Simulation summary

## MgZnSe2 (Pmn21)
strained cells' stresses (r2SCAN) results
longitudinal elastic modulus (AMSET input): 86 GPa

## orthorhombic C5 Y4 (Pbam), (201) facet
r²SCAN results
surface energy: 1.04 J/m2

## Mg3ZnSe4 (P-43m)
r²SCAN results
lattice contribution to the thermal conductivity at 300 K, maximized over direction (Boltzmann equation, r2SCAN functional): 16.24 W/m-K
increase in κ_L from natural abundance to isotopically pure at 300 K in r2SCAN: 7.2 %

## tetragonal In5 La1 Rh1 (P4/mmm), (112) facet
r²SCAN results
surface energy: 0.90 J/m2

## orthorhombic Al1 La3 Te6 (Cmc21)
HSE06+D3 results
calculated electronic band gap: 1.60 eV

## monoclinic As2 O8 Sr1 Ti1 (C2/m)
r²SCAN results
formation energy: -2.27 eV/atom

## tetragonal Cr1 O4 Ta1 (I41md)
r2SCAN+U results
bulk modulus B: 233 GPa
experiment: Cr1 O4 Ta1 (alloy, P42/mnm): bulk modulus 181 GPa

## monoclinic O5 Ru2 (C2/c)
r²SCAN results
calculated electronic band gap: 0.00 eV

## hexagonal Be2 Co3 Lu1 (P6/mmm), wavelength: 633, thickness: 10
PBEsol, from the optical spectrum results
Drude plasma frequency: 4.42 eV

## rhombohedral B2 Ca1 Hf1 O6 (R-3)
r²SCAN results
calculated E_P at the smallest direct gap: 0.24 eV

## monoclinic Fe3 Pd8 (C2/m)
r²SCAN results
volume per atom: 14.4 A^3/atom

## triclinic Ge1 Na4 O4 (P-1)
Slack's formula on r2SCAN's elastic constants results
lattice thermal conductivity at 300 K from the Slack model: 2.98 W/m-K